compound & space group & case & functional & mean atomic volume [Å³/atom] & lab value \\
\hline
vacancy-ordered double perovskite Rb2TeCl6 & #225 & biaxial ε∥ = -1.2%, (001) plane & DFT-LDA & 26.1 & unstrained Rb2TeCl6 (Fm-3m): volume = 29.66 Å³/atom (diffraction) \\
rhombohedral Ru4GeSi3 & #146 & biaxial ε∥ = -3%, (0001) plane & DFT (PBEsol) & 12.7 & - \\